compound, space group, functional, computed Eg [eV], measured
EuGaSn, No. 194, r2SCAN, 0.0, -
SiP, R3m, r²SCAN+rVV10, 0.5, SiP (Cmc21): band gap 1.71 eV
CuNiTe, No. 12, HSE06, 0.0, -
Br6CrRb2Sn, No. 139, HSE06, 0.6, -
Br12PSc7, No. 148, HSE06, 0.3, -
Ac2PaN4, Pbam, HSE06, 0.1, -
MnNbNi, No. 38, r2SCAN, 0.0, -
Pb2S5Sb2, No. 62, HSE06, 1.5, -
Na4Mn3USe8, R-3m, HSE06, 0.0, -
AgCs2I6Np, No. 164, r²SCAN+rVV10, 1.9, -
AlFe8Hf2Nb, No. 160, HSE06, 0.0, -
Br6KMgTi, No. 9, HSE06, 2.6, -
Cu3O14P4, No. 14, HSE06, 0.3, -
NiRh2Si, No. 225, HSE06, 0.0, -
BiCs2Cu3F12, No. 166, HSE06, 0.0, -
K2O7Pb2Ti2, No. 147, HSE06, 4.1, -